Calculated properties

[PBE] sodium hexafluorophosphate (space group Fm-3m, #225): cell volume per atom = 15.7 A^3/atom; vs measured: volume = 13.79 Å³/atom (diffraction)
[r²SCAN] Mn2Co2As2N (space group I4/mmm, #139): cell volume per atom = 13.5 A^3/atom
[r²SCAN] Cr3GaC (space group Pm-3m, #221), NSP calculation: cell volume per atom = 11.2 A^3/atom
[r²SCAN] Gd2Ir6Be11 (space group R-3m, #166): cell volume per atom = 12.1 A^3/atom
[r²SCAN+rVV10] K2SnBr6 (space group P-31m): cell volume per atom = 35.5 A^3/atom
[r²SCAN] Mg2VReO6 (space group R3, #146): cell volume per atom = 10.3 A^3/atom
[r²SCAN] K2EuIO6 (space group Fm-3m, #225): cell volume per atom = 14.4 A^3/atom
[PBEsol] InCrO3 (space group R3c, #161): cell volume per atom = 10.8 A^3/atom
[r²SCAN+rVV10] Eu3Br5Cl (space group Imm2, #44): cell volume per atom = 31.5 A^3/atom
[r²SCAN] manganese monosulfide (space group P6_3/mmc, #194): cell volume per atom = 17.4 A^3/atom; vs measured: MnS (F-43m): volume = 21.95 Å³/atom (diffraction)
[r²SCAN] rubidium manganese bromide (space group Pm-3m, #221): cell volume per atom = 30.4 A^3/atom; vs measured: RbMnBr3 (P63/mmc): volume = 31.43 Å³/atom (diffraction)
[r²SCAN+U] KNiO2 (space group Pna2_1, #33): cell volume per atom = 15.1 A^3/atom